Computed values

| compound | space group | case | functional | remark | electron affinity [eV] | experiment |
|---|---|---|---|---|---|---|
| trigonal Al3PAs2 | P3m1 | (11-20) surface, 7.9 Å thick film | r2SCAN | - | 4.17 | - |
| tetragonal ordered PbS0.5Se0.5 | P4/mmm | (110) surface, 12.0 Å thick film | PBE | - | 3.39 | - |
| chalcopyrite CdSnP2 | I-42d | (110) surface, 8.3 Å film | optB88-vdW | - | 4.49 | CdSnP2 (chalcopyrite, I-42d): electron affinity 4.41 eV |
| wurtzite MgS | P6_3mc | (10-10) surface, 3.5 Å thick film | LAK | - | 2.46 | - |
| Bi2Sb4Te9 | - | sheet | HSE06@PBE | - | 4.21 | - |
| monoclinic Mo3S4SeTe | Cm | nanosheet, 1 layer thick | r2SCAN+D3(BJ) | doubtful | 3.86 | - |
| orthorhombic TiGeO4 | Cmmm | (010) surface, 9.8 Å thick film | BLYP | - | 6.45 | - |
| orthorhombic GeSe | - | nanosheet, 2-layer slab | rev-vdW-DF2 | - | 3.73 | GeSe (Pnma): electron affinity 4.27 eV (ionisation energy less the band gap) |
| rhombohedral ordered ZnS0.8Se0.2 | R3m | (11-20) surface, 5.8 Å thick film | PBE | - | 3.65 | - |
| vacancy-ordered double perovskite Cs2TeI6 | - | (111) surface, 20.1 Å thick film | HSE06@PBE | - | 4.15 | - |
| trigonal BiSbI6 | P312 | nanosheet, 3-layer slab | r2SCAN+D3(BJ) | - | 3.99 | - |
| monoclinic ordered Sb2Se1.5Te1.5 | Pm | nanosheet, 1 layer thick | PBE+D3(BJ) | doubtful | 4.06 | - |